First-principles data

With r²SCAN+D3(BJ), we obtain for monoclinic C8H7NO2 (space group P2_1) (at 0.5 GPa) a lattice parameter b of 7.007 Å, a cell length c of 12.17 Å, a calculated density of 1.550 g cm⁻³, a ⟨dNN⟩ of 1.130 Å, a shortest center-to-vertex distance in the O coordination polyhedron of 1.225 Å and a longest O bond length in the first coordination shell of 1.227 Å.

With r²SCAN+rVV10, we obtain for monoclinic SnPtSe4 (space group C2/m) a lattice parameter b of 3.780 Å, a cell length c of 6.517 Å, a calculated density of 7.309 g cm⁻³, a ⟨dNN⟩ of 2.552 Å and an angle between the a and c axes of the conventional cell of 100.8 degrees.

With HSE06+D3, we obtain for orthorhombic HgCl2 (mercuric chloride) (space group Pnma) (remark: doubtful: two programs disagree under rev-vdW-DF2) a lattice parameter b of 6.171 Å. In experiments on it, a = 12.735, b = 5.963, c = 4.325 Å (diffraction, on the paper's own axes).

With r2SCAN, we obtain for MnP-type vanadium monosulfide (+1.6% uniaxial strain along [100]) (remark: doubtful) a lattice parameter b of 3.195 Å. In the lab, VS (Pnma) shows a = 5.854, b = 3.31, c = 5.825 Å (diffraction, on the paper's own axes).

With HSE06+D3, we obtain for monoclinic C2H6Zn (space group P2_1/c) (at 2 GPa) (remark: doubtful: two programs disagree under rVV10) a lattice parameter b of 6.599 Å. When C2H6Zn (P21/c) is measured, b = 7.497 Å (single crystal, 150 K, single-crystal X-ray diffraction, on the paper's own axes).

Calculations on AuPTe2 (space group Pm) with r²SCAN+D3(BJ) (remark: doubtful: two programs disagree under rev-vdW-DF2) yield a lattice parameter b of 3.607 Å.

With HSE06, we obtain for monoclinic Sr2RuFeO6 (space group C2/m) a lattice parameter b of 5.532 Å, a cell length c of 5.562 Å, a calculated density of 5.916 g cm⁻³, a ⟨dNN⟩ of 2.067 Å, an angle between the a and c axes of the conventional cell of 125.4 degrees and a shortest center-to-vertex distance in the O coordination polyhedron of 1.936 Å.

With HSE06+D3, we obtain for triclinic C30H20 (space group P-1) (at 2 GPa) (remark: doubtful: two programs disagree under rVV10) a lattice parameter b of 10.29 Å.